formula	symmetry	system	theory	remark	result	experiment
molybdenum	-	substitutional strontium impurity (SrMo), 3.12% Sr-doped	WC	-	mean density of states in a window of roughly ±0.4 eV centred on EF 0.634 states/eV per atom	-
Mg3Rh2PdIn3	P-62m	neutral indium vacancy (VIn), 27-atom host supercell	r²SCAN	-	mean outward relaxation of the nearest neighbours around the defect -0.029 angstrom; max. displacement of host atoms 0.218 angstrom	-
HgZn2SeTe2	P1	neutral tellurium vacancy (VTe) (site 1 of 4), 24-site supercell, all Δμ = 0 relative to the elemental phases	r²SCAN	-	energy of formation 1.73 eV	-
Nb3W2Mo	P4/mmm	-	WC	-	computed electronic band gap 0.00 eV	-
MgCdHgS3	Cm	neutral cadmium on the magnesium site (CdMg) (site 2 of 2), 24-atom host supercell	PBEsol	-	computed widest band gap in the vicinity of the Fermi level 0.875 eV; computed energy of the lowest unoccupied state relative to the highest occupied state 0.875 eV	-
PtCu2	I41/amd	(001) surface, 5.6 Å film	SevenNet-0 (machine-learned potential)	-	surface energy 1.72 J/m²	-
orthorhombic silicon diselenide	Ibam	rhenium-on-silicon substitution (ReSi), 1-in-16 replacement	r²SCAN+D3(BJ)	-	net magnetic moment of the simulation cell (spin only) 1 Bohr magnetons; largest local magnetic moment (spin contribution) 0.573 Bohr magnetons	-
Ca3La5Se8	R-3m	neutral calcium on the selenium site (CaSe) (next to 3 Ca and 3 La), 32-site supercell, all Δμ = 0 relative to the elemental phases	PET-MAD-S 1.6 (machine-learned potential)	-	energy of formation 7.41 eV	-
VCoNi2	P4/mmm	-	LDA	doubtful: the average over energy may be far from the value at the Fermi level itself, and can even change the other way	mean density of states in a window of roughly ±0.4 eV centred on EF 1.098 states/eV per atom	-
NiAgCu2Al6	Cm	neutral Al vacancy (site 5 of 6), 30-atom cell, from the pure elements	r²SCAN	-	energy of formation 0.80 eV	-
Y2Ir4Ge3Si	P-4m2	neutral iridium vacancy (VIr) (site 1 of 3), 30-atom host supercell	r²SCAN	-	mean density of states in a window of roughly ±0.4 eV centred on EF 0.473 states/eV per atom	-
calcium titanate	Imma	neutral oxygen vacancy (VO) (3-fold site), 40-atom host supercell	r²SCAN+D3(BJ)-ATM	doubtful: the moment doesn't fit the electron count, so bands are partly filled on this k-mesh	net magnetic moment of the simulation cell (spin only) 1.556 Bohr magnetons; largest local magnetic moment (spin contribution) 0.112 Bohr magnetons	-
LiCuIn2Se4	I-42m	neutral selenium vacancy (VSe), 32-site supercell, all Δμ = 0 relative to the elemental phases	MS-B86bl	doubtful: it includes the strain energy of another functional's geometry	energy of formation 2.18 eV	-
demicheleite-(Cl) (bismuth sulfochloride)	-	germanium-on-bismuth substitution (GeBi), 1-in-8 replacement	N12-SX	doubtful	computed widest band gap in the vicinity of the Fermi level 1.327 eV	undoped BiSCl (Pnma): band gap = 1.89 eV (experimental value quoted from Springer Materials)
CaLa2CoO6	R-3	strontium-on-lanthanum substitution (SrLa), 1-in-8 replacement	r²SCAN	-	cell parameter a 5.742 angstrom; lattice parameter c 13.39 angstrom; average bond length at the dopant site (6 nearest neighbors) 2.631 angstrom; ΔV_atom/V_atom 0.122 %	-
Sc5In2Al	Fmmm	zinc-on-aluminum substitution (ZnAl), 1-in-4 replacement	r²SCAN	-	mean density of states in a window of roughly ±0.4 eV centred on EF 1.088 states/eV per atom	-
BaCa3Pd	I4mm	gold-on-palladium substitution (AuPd), 1-in-5 replacement	optPBE-vdW	doubtful: it includes the strain energy of another functional's geometry	ΔE_sub -0.21 eV	-
Heusler HfNi2Al	Fm-3m	neutral Al-on-Ni antisite, 32-atom cell, from the pure elements	PBEsol	-	energy of formation 1.01 eV	-
Ag8Sn	I4/mmm	-	r²SCAN	-	mass per unit volume 10.09 g/cm³; mean NN distance 2.892 angstrom; cell parameter a 8.891 angstrom; lattice parameter c 4.088 angstrom; Ag–neighbour distance averaged over the 12 closest atoms 2.936 angstrom	-
HfNbTi2O8	Cmmm	(0 1 0) slab, 10.0 Å thick	r²SCAN	-	computed electronic band gap 0.00 eV	-
Zr5Si3	P-31m	Sb substituting for Si, 1 in 18	r²SCAN+SOC	-	mean density of states in a window of roughly ±0.4 eV centred on EF 0.494 states/eV per atom	-
2H delafossite cuprous aluminate	-	(10-10) slab, 7.4 Å thick	r²SCAN	-	ionisation energy 4.77 eV	-
Cs2Au4AsP	Amm2	-	N12	-	V/N 32.8 Å³ per atom	-
V3Nb2Cr2	C2/m	-	r²SCAN	-	V–neighbour distance averaged over the 2 closest atoms 2.533 angstrom	-